{"formula": "monoclinic Pb2SnTiO6", "sg": "P2_1/c", "case": "ε_biax = +3% in the (001) plane, all other strains zero", "xc": "DFT (LDA)", "calculated lowest direct band-gap energy E_dir [eV]": 1.472}
{"formula": "rhombohedral Ta4Nb3C7", "sg": "R-3m", "case": "(0001) in-plane biaxial strain of -3%", "xc": "DFT-PBEsol", "electronic DOS in a window of about ±0.4 eV centered on the Fermi energy [states/eV per atom]": 0.324, "strain energy Es [meV atom⁻¹]": 41.66, "mean in-plane stress σ∥ (positive = tensile) [GPa]": -20.79}
{"formula": "trigonal Nb2Sn2S3Se5", "sg": "P3m1", "xc": "PBE+D3(BJ)", "atomic volume [Å³/atom]": 21.6}
{"formula": "hcp Al", "xc": "MACE-MPA-0 (machine-learned potential)", "atomic volume [Å³/atom]": 16.5, "observed": "Al (Fm-3m): volume 16.41 Å³/atom (diffraction)"}
{"formula": "B2 NbRu", "xc": "DFT-PBE", "remark": "without LO-TO splitting", "highest optical phonon frequency at Γ [1/cm]": 124}
{"formula": "wurtzite GaP", "sg": "P63mc", "xc": "PBE+D2", "calculated lowest direct band-gap energy E_dir [eV]": 1.409, "observed": "GaP (P63mc): band gap 2.19 eV (nanostructure, film, 10 K, photoluminescence excitation)"}
{"formula": "cubic CaZrO3", "xc": "SevenNet-0 (machine-learned potential)", "E_f [eV atom⁻¹]": -3.09, "observed": "CaZrO3 (Pnma): formation enthalpy -1766.9 kJ/mol, or -3.6625 eV/atom (298 K)"}
{"formula": "monoclinic In4AlGaSe3S3", "sg": "Cm", "case": "at p = 1.5 GPa", "xc": "PBE+D3(BJ)", "calculated bandgap [eV]": 0.77}
{"formula": "trigonal Zr2WMoS8", "sg": "P3m1", "case": "at p = 1 GPa", "xc": "PBE+D3(BJ)", "a-axis lattice constant [angstrom]": 3.321, "cell parameter along the c axis [angstrom]": 23.79, "density ρ [g/cc]": 5.252, "average nearest-neighbor distance ⟨dNN⟩ [angstrom]": 2.479, "distance from zirconium to the closest atom in its first coordination shell [angstrom]": 2.514, "longest Zr bond length in the first coordination shell [angstrom]": 2.522}
{"formula": "trigonal SnGe2S3", "sg": "P3m1", "xc": "SevenNet-l3i5 (machine-learned potential)", "remark": "doubtful: it relaxed to a cell whose proportions differ from the given one's by over 8%", "atomic volume [Å³/atom]": 23.5}
{"formula": "GeBi2S2Te2", "case": "nanosheet, strained +1% along both in-plane axes", "xc": "DFT-PBEsol", "average nearest-neighbor distance ⟨dNN⟩ [angstrom]": 2.857, "z_max − z_min of the atomic positions [angstrom]": 10.32, "distance from germanium to the closest atom in its first coordination shell [angstrom]": 2.789, "longest Ge bond length in the first coordination shell [angstrom]": 2.789}
{"formula": "rhombohedral Hf6NbC4N3", "sg": "R3m", "xc": "DFT-PBEsol", "electronic DOS in a window of about ±0.4 eV centered on the Fermi energy [states/eV per atom]": 0.216}
{"formula": "cubic double perovskite Sr2CaWO6", "xc": "DFT-PBE", "remark": "doubtful: it includes the strain energy of another functional's geometry", "E_f [eV atom⁻¹]": -2.78}
{"formula": "rhombohedral InGa3O6", "sg": "R3", "case": "+2.4% [0001] uniaxial strain, lateral dimensions fixed", "xc": "GFN1-xTB (tight binding)", "remark": "without LO-TO splitting", "highest optical phonon frequency at Γ [1/cm]": 515}
{"formula": "tetragonal GeWO5", "sg": "I4mm", "xc": "DFT-r2SCAN", "calculated lowest direct band-gap energy E_dir [eV]": 2.637}
{"formula": "AuCuO4Cl2", "case": "nanosheet", "xc": "DFT-PBEsol", "effective mass of electrons [m₀]": 1.58}
{"formula": "Ga2AlP3", "sg": "P3m1", "case": "+1.2% uniaxial strain along [1-100]", "xc": "DFT-PBEsol", "average Poisson strain [%]": -0.286}
{"formula": "hexagonal MgZnO2", "sg": "P-6m2", "xc": "DFT-PBE", "atomic volume [Å³/atom]": 11.7}
{"formula": "InAlO3", "sg": "P63/mmc", "xc": "HSE06@PBE", "calculated lowest direct band-gap energy E_dir [eV]": 4.382}
{"formula": "cubic double perovskite Sr2GaTaO6", "case": "(110) in-plane biaxial strain of +3%", "xc": "DFT-PBEsol", "remark": "without LO-TO splitting", "highest optical phonon frequency at Γ [1/cm]": 815}
{"formula": "monoclinic Cu2H2OS", "sg": "Pm", "case": "(001) in-plane biaxial strain of -0.8%", "xc": "DFT-PBE", "remark": "without LO-TO splitting", "highest optical phonon frequency at Γ [1/cm]": 3606}
{"formula": "tetragonal Co2PtAl2", "sg": "I4/mmm", "xc": "LAK", "remark": "doubtful: it includes the strain energy of another functional's geometry", "E_f [eV atom⁻¹]": -0.56}
{"formula": "trigonal InGaAlN3", "sg": "P3m1", "case": "ε_biax = +1.5% in the (0001) plane, all other strains zero", "xc": "HSE06@PBE", "calculated lowest direct band-gap energy E_dir [eV]": 1.830}
{"formula": "Si4C3Ge", "sg": "Pmm2", "case": "at 2 GPa", "xc": "MS2", "calculated bandgap [eV]": 0.00}